BiIn4 (No. 164), +1.6% uniaxial strain along [1-100] / MACE-MPA-0 (machine-learned potential) / V/N 28.9 Å^3/atom
ferroelectric orthorhombic zirconium oxide / rigid-ion Morse (force field) / V/N 11.4 Å^3/atom; vs expt.: volume = 11.28 Å³/atom (diffraction)
ordered MgS0.25Te0.75 (No. 8), +2% biaxial strain in the (001) plane / r2SCAN / V/N 31.1 Å^3/atom
tetragonal silicon disulfide (No. 122) / PBEsol / V/N 21.7 Å^3/atom; vs expt.: volume = 21.34 Å³/atom (diffraction)
SbAl3BAs5 (No. 160) / r2SCAN / V/N 22.8 Å^3/atom
Cd4SeS3 (Amm2) / MACE-MPA-0 (machine-learned potential) / V/N 28.6 Å^3/atom
KBrCl2 (R-3m) / PBE0 / V/N 30.1 Å^3/atom
Lu4N3 (No. 139) / SevenNet-0 (machine-learned potential) / V/N 15.6 Å^3/atom
GaRhFeZr (No. 216), +0.75% biaxial strain in the (001) plane / MS-PBEl / V/N 14.8 Å^3/atom
ordered CdS0.2Se0.4Te0.4 (No. 107) / PBEsol / V/N 24.0 Å^3/atom
Sr3NF3 (No. 221) / r2SCAN / V/N 19.5 Å^3/atom
ZnCa2F6 (No. 164) / mBEEF / V/N 12.1 Å^3/atom